Computed values

| crystal | space group | system | functional | remark | calculated energy gap [eV] | experimental value |
|---|---|---|---|---|---|---|
| PtCoO2 | R-3m | - | hybrid DFT (HSE06) | - | 0.0 | band gap = 0 eV (delafossite 3R, metallic, no gap) |
| monoclinic AlNaSe2 | C2/c, no. 15 | - | HSEsol | - | 3.5 | - |
| orthorhombic MoS8Ta2W | Pmm2, no. 25 | - | HSE06+D3(BJ) | - | 0.0 | - |
| monoclinic SSe3SnTi | Cm, no. 8 | - | rVV10 | - | 0.0 | - |
| Cs2ZnSi | Cmcm | - | r2SCAN+SOC | - | 0.8 | - |
| monoclinic bismuth orthotantalate | Cm, no. 8 | (010) face, t_film = 7.9 Å | DFT (PBEsol) | - | 3.0 | bulk BiTaO4 (phase not stated): band gap = 2.7 eV |
| cubic Br6K2S | Fm-3m, no. 225 | - | hybrid DFT (HSE06) | - | 2.2 | - |
| tetragonal CaGePt2Si | P4/nmm, no. 129 | (100) face, t_film = 10.6 Å | r2SCAN+SOC | - | 0.0 | - |
| tetragonal CuScY | I4mm, no. 107 | (110) face, t_film = 9.4 Å | SOGGA | - | 0.0 | - |
| tetragonal CCoCr2Y | P4/mmm, no. 123 | - | hybrid DFT (HSE06) | doubtful: it relaxed to a cell whose proportions differ from the given one's by over 8% | 0.0 | - |
| trigonal KNaRbSb | P-3m1, no. 164 | (10-10) face, t_film = 4.9 Å | DFT (PBEsol) | - | 0.3 | - |
| monoclinic Cd2Mg2STe3 | Cm, no. 8 | (010) face, t_film = 8.9 Å | HISS | - | 3.1 | - |